formula & symmetry & system & functional & remark & ionization energy [eV] & expt. \\
\hline
CaMgP2Se6 & R3 & atomically thin sheet, N = 4 layers & MGGAC & - & 6.91 & - \\
In4GaN5 & Imm2 & (100) surface, 5.2 Å film & HSE06 & - & 5.63 & - \\
ClSV & C2/m & atomically thin sheet, 1-layer slab & HSE06+D3(BJ) & doubtful: this k-mesh is coarse for a metal & 6.66 & - \\
(110) CrH6K2Na surface & Fm-3m & 5.7 Å thin film & HSE06 & - & 5.61 & - \\
O2Ti & - & thin (001)-oriented layer, roughly 7 angstroms thick & HSE06 & - & 6.61 & - \\
In6S2Se3Te & Cm & atomically thin sheet, N = 2 layers & HISS & doubtful & 6.27 & - \\
BaCaSn & Pnma & (010) surface, 10.5 Å film & HSE06 & - & 3.06 & - \\
AuGaTe2 & Ibam & atomically thin sheet, 1-layer slab & r2SCAN+D3(BJ) & - & 5.47 & - \\
PdSeS & P3m1 & sheet, 1 layer & HSE06+D3(BJ) & doubtful: this k-mesh is coarse for a metal & 5.87 & - \\
(100) CdMgSSe surface & Pmn21 & 6.2 Å thin film & r2SCAN+rVV10 & - & 6.21 & - \\
(11-20) LaSSeTl surface & R3m & 6.4 Å thin film & N12-SX & - & 4.48 & - \\
(110) CuScSe2SnTe surface & Cmcm & 11.3 Å thin film & SCAN+rVV10 & - & 5.28 & - \\
KScTi2O6 & C2/c & (001) surface, 5.9 Å film & EV93 & - & 5.24 & - \\
(11-20) AsCuMg surface & P3m1 & 8.2 Å thin film & PBEsol & - & 4.41 & - \\
(10-10) Ba2S3Sr surface & P-3m1 & 11.4 Å thin film & HLE17 & - & 4.48 & - \\
(001) O3PdRa2 surface & Immm & 20.2 Å thin film & r2SCAN & - & 2.07 & - \\
(11-20) AlBaIrO6 surface & P312 & 5.1 Å thin film & PBEsol & - & 6.01 & - \\
SeSn & P21/m & atomically thin sheet, N = 4 layers & r2SCAN & doubtful: the cells may differ in a second way, such as a distortion that only some of them made, so their differences needn't come from the stated change & 4.35 & SeSn (orthorhombic (GeS-type, Pnma)): ionisation energy 4.92 eV ((100) face, XPS secondary cut-off) \\
(010) ClH2O2Yb surface & P21/m & 7.0 Å thin film & rev-vdW-DF2 & 4f levels left out & 7.48 & - \\
(11-20) AsGaRa surface & P3m1 & 6.5 Å thin film & r2SCAN & - & 2.90 & - \\
Ca2MnO4 & - & thin (010)-oriented layer, approximately 14 Å thick, indexed in the unit cell of the ordered structure & HSE06 & - & 5.61 & - \\
(110) Cl6Fr2InSc surface & Fm-3m & 15.4 Å thin film & HSEsol & - & 6.53 & - \\
(11-20) AgBrO2Sr2 surface & R-3m & 8.0 Å thin film & PBEsol & - & 3.95 & - \\
W2SeTe3 & Pmc21 & sheet, 1 layer & TASK & doubtful & 4.48 & - \\
(010) LaNiS3Sc surface & P21/m & 3.7 Å thin film & HSE06 & - & 4.57 & - \\
(10-10) BiNaSr surface & P-62m & 14.4 Å thin film & HSE06 & - & 3.18 & - \\
CaSn2Te3 & - & thin (001)-oriented layer, parent-cubic {110} orientation, thickness of about 13 Å, with replacement of the outermost tellurium by selenium & optB88-vdW & - & 5.35 & - \\
RbAgC2 & P4/mmm & (110) surface, 18.9 Å film & PBEsol & - & 5.03 & - \\
Cu2SiS3 & Fdd2 & (010) surface, 11.0 Å film & HSE06 & - & 6.02 & - \\
4H-I2Pb & - & atomically thin sheet, N = 3 layers & PBEsol+D3 & - & 6.05 & - \\
La2PdO2 & I4/mmm & (100) surface, 3.9 Å film & HISS & - & 3.65 & - \\
(110) Pb3Se3SnTe surface & P4mm & 15.7 Å thin film & SOGGA & - & 4.13 & - \\